In experiments on Cs3Sb2Cl9 (P321), a = 7.633, c = 9.345 Å (diffraction). Calculations on alpha-cesium antimony chloride (space group P321) with BLYP yield a lattice constant a of 8.190 Å and a lattice constant c of 9.692 Å.
When MgTe (P63mc) is measured, the band gap is 3.49 eV (β, wurtzite, direct). Calculations on wurtzite magnesium telluride with revTPSS yield a calculated band gap of 2.74 eV.
With r2SCAN0, we obtain for PbFCl-type lanthanum oxychloride a calculated least direct gap of 6.79 eV.
Calculations on Ta4AlC3 (space group P63/mmc) with r2SCAN+D4 yield an elastic constant C33 of 398 GPa, an elastic constant C44 of 186 GPa and an elastic constant C66 of 152 GPa.
In the lab, CsPbI3 (Pnma) shows a = 8.864, b = 12.484, c = 8.578 Å (295 K, diffraction, on the paper's own axes). Calculations on black orthorhombic cesium lead iodide with PBE0 yield a lattice constant a of 9.060 Å, a lattice constant b of 12.569 Å and a lattice constant c of 8.661 Å.
As measured, SbSI (Pnma) has a smallest direct gap of 1.88 eV (paraelectric, along c, 298 K, E parallel to c, absorption edge). With RPBE, we obtain for paraelectric antimony sulfoiodide (remark: it relaxed far from the starting structure) a calculated least direct gap of 2.02 eV.
Measurements on KZnF3 (Pm-3m) find a volume of 13.29 Å³/atom (diffraction). Calculations on perovskite potassium zinc fluoride (space group Pm-3m) with r2SCAN0 yield a volume of 13.0 Å³ per atom.
When ZnCu (Pm-3m) is measured, a = 2.94 Å (β', B2, phase below 450 °C). Calculations on beta-brass (ZnCu) with HSEsol yield a lattice constant a of 2.921 Å.
As measured, Cd2SrSb2 (P-3m1) has a volume of 30.04 Å³/atom (diffraction). Calculations on Cd₂SrSb₂ (space group P-3m1) with r2SCANh yield a volume of 30.7 Å³ per atom.
With PBEsol, Reuss's bound at 300 K, on the crystal relaxed again in that, we obtain for alunite (KAl₃S₂O₁₄H₆) a bulk modulus of 47 GPa.
Calculations on InNaSe₂ (space group R-3m) (structure from r2SCAN relaxation) with DD-RSH-CAM with spin-orbit coupling yield a calculated least direct gap of 2.45 eV.
With r2SCAN0, we obtain for perovskite europium titanate (space group Pm-3m) a calculated band gap of 1.56 eV.
Experiment gives OsO2 (P42/mnm) a = 4.51, c = 3.19 Å (tetragonal). Calculations on rutile osmium dioxide with LAK yield a lattice constant a of 4.558 Å and a lattice constant c of 3.232 Å.
Calculations on palladium hydride (space group Fm-3m) with RPBE yield a formation energy of 0.02 eV per atom.
Measurements on LiCrGe2O6 (P21/c) find a = 9.792, b = 8.715, c = 5.335 Å (monoclinic pyroxene, low-temperature, 2 K, neutron powder diffraction, on the paper's own axes). With HSE, we obtain for LiCrGe2O6 (space group P21/c) a lattice constant a of 9.521 Å, a lattice constant b of 8.747 Å, a lattice constant c of 5.362 Å and a cell angle β of 102.91 degrees.
When Mg2Ge (Fm-3m) is measured, a = 6.38 Å (300 K). With HSE, we obtain for antifluorite magnesium germanide (space group Fm-3m) a lattice constant a of 6.379 Å.